Simulation summary

NbVO5 [No. 8], +1.6% biaxial strain in (001), no Poisson relaxation
functional: PBEsol
lowest zone-centre optic mode frequency (negative when imaginary): -36.97 cm-1
relative permittivity εr (electronic contribution, averaged over directions): 5.786
n∞ (orientational average): 2.405

Mg4Sn3SiP8 [No. 156]
functional: PBE
C44: 18.28 GPa

CsSnBrI2 perovskite [No. 123], biaxial ε∥ = +1.5%, (001) plane
functional: PBEsol
computed band gap: 0.20 eV
experiment: unstrained CsSnBrI2 (phase not stated): optical gap 1.37 eV (Tauc plot)

ZnSiN2 (zinc silicon nitride) [No. 160]
functional: r2SCAN
volume: 10.5 Å^3/atom

GaScN2 [No. 156], in the unit cell of GaAlN2
functional: GW (G0W0 from PBE)
computed minimum direct energy gap: 4.392 eV

SnGeO2 [No. 129], biaxial ε∥ = +1.5%, (001) plane
functional: rVV10
cell parameter a: 3.833 Å
unit cell dimension c: 9.328 Å
D_calc: 5.412 g cm⁻³
⟨dNN⟩: 2.202 Å
minimum first-shell distance around Sn: 2.255 Å
longest Sn–neighbour distance in the first coordination sphere: 2.255 Å

NbAl [No. 65]
functional: r2SCAN
K0: 154 GPa

BaCuGaP2 [No. 119], uniaxial strain ∥ [100]: -0.5%
functional: PBEsol
strain-induced change in total energy: 0.283 meV atom⁻¹

MoSeTe [No. 186], at 8 gigapascals
functional: rev-vdW-DF2
me*: 0.41 m₀

GeSi2O6 [No. 21], uniaxial strain ∥ [001]: -1%
functional: rigid-ion Morse (force field)
volume: 14.9 Å^3/atom

MgZn4S5 [No. 119]
functional: LDA
volume: 19.4 Å^3/atom

LaLuO3 (lanthanum lutetium oxide) [No. 156]
functional: PBEsol
remark: doubtful
directionally averaged hole effective mass (harmonic mean): 1.087 m₀

ZrGeTe4 [Cmc21]
functional: PBE
directionally averaged hole effective mass (harmonic mean): 0.432 m₀

MgCd2S3 [No. 186], biaxial ε∥ = -2%, (10-10) plane
functional: r2SCAN
volume: 24.1 Å^3/atom

TiS3 (titanium trisulphide) [No. 11], biaxial ε∥ = +0.75%, (001) plane
functional: GFN1-xTB (tight binding)
remark: doubtful
strain-induced change in total energy: 0.858 meV atom⁻¹
average in-plane stress (tensile positive): 1.119 GPa

2H-SnS2 [P-3m1], +0.8% biaxial strain in the (0001) plane
functional: PBE+D3(BJ)
strain along the (0001) plane normal: -0.756 %

WMoO2S2 [P-6m2], +2% biaxial strain in the (0001) plane
functional: PBE+D3(BJ)
remark: doubtful
unit cell dimension c: 11.16 Å

CaY2SnS6 [No. 187]
functional: PET-OMat-S (machine-learned potential)
remark: without LO-TO splitting
highest Γ-point phonon frequency: 349 cm-1

Ca2Nb2O7 [Fd-3m], +1% biaxial strain in the (110) plane, other dimensions held
functional: MACE-MPA-0+D3(BJ) (machine-learned potential)
strain-induced change in total energy: 2.785 meV atom⁻¹
average in-plane stress (tensile positive): 3.290 GPa

GaAl2 [No. 164], biaxial ε∥ = -2.4%, (0001) plane
functional: r2SCAN
mean density of states in a window of roughly ±0.2 eV centred on EF: 0.365 states/eV per atom
strain-induced change in total energy: 13.50 meV atom⁻¹

TiIr2NiSi4 [No. 6]
functional: SevenNet-l3i5 (machine-learned potential)
remark: doubtful: it relaxed to a cell whose proportions differ from the given one's by over 8%
volume: 14.1 Å^3/atom

Cd2AsCl [No. 160]
functional: PBE+D3(BJ)
remark: doubtful: the cell is unstable against strain in DFT
C11: 42.07 GPa
C12: 58.53 GPa
C13: 16.46 GPa
C33: 32.64 GPa
C44: 4.85 GPa

HfZn2Al [No. 123]
functional: PBEsol
C13: 75.40 GPa
C33: 191.6 GPa
C44: 86.04 GPa
Poisson's ratio (Voigt–Reuss–Hill average): 0.230
longitudinal wave velocity of the polycrystalline aggregate: 4.969 km/s
aggregate shear-wave velocity VS: 2.942 km/s

Zr2CoAg [No. 38], biaxial ε∥ = -1.5%, (010) plane
functional: PBE
cell parameter a: 4.178 Å
unit-cell edge length b: 3.403 Å
unit cell dimension c: 10.39 Å
D_calc: 7.851 g cm⁻³
⟨dNN⟩: 2.633 Å
minimum first-shell distance around Ag: 2.763 Å

wurtzite gallium monoarsenide [No. 186]
functional: MACE-MPA-0 (machine-learned potential)
C44: 25.80 GPa
Poisson's ratio (Voigt–Reuss–Hill average): 0.292
calculated Vickers hardness (empirical relation): 4.794 GPa
longitudinal wave velocity of the polycrystalline aggregate: 4.620 km/s
aggregate shear-wave velocity VS: 2.503 km/s
Debye temperature derived from elastic moduli: 289.5 K
experiment: GaAs (F-43m): Poisson's ratio 0.244 (isotropic average of measured elastic constants), Knoop hardness 7.5 GPa, longitudinal speed of sound 5150 m/s, transverse speed of sound 3.35 km/s (300 K); GaAs (zinc blende, F-43m): Debye temperature 360 K (calorimetric)

Al3InP4 [Amm2], Imm2 order
functional: PBE
E − E(P-43m ordering): 6.565 meV atom⁻¹

Pt5TlSi [No. 123]
functional: PBEsol
volume: 16.0 Å^3/atom

KLaZrTiO6 [No. 10]
functional: MACE-MPA-0 (machine-learned potential)
formation energy: -3.20 eV atom⁻¹

Sc3GaN4 [C2/m], on the lattice of Sc3InN4
functional: PBE
me*: 0.36 m₀

Li4SrSe2I2 [No. 123]
functional: HSE06@PBE
computed minimum direct energy gap: 3.090 eV

ZrMoSi4 [Cmme]
functional: LAK
computed band gap: 0.00 eV

1T-niobium(IV) selenide, -1.5% biaxial strain in (0001), no Poisson relaxation
functional: PBE+D3(BJ)
mean density of states in a window of roughly ±0.2 eV centred on EF: 0.514 states/eV per atom
⟨vF⟩: 5.559 10⁵ m/s
strain-induced change in total energy: 5.745 meV atom⁻¹
average in-plane stress (tensile positive): -2.950 GPa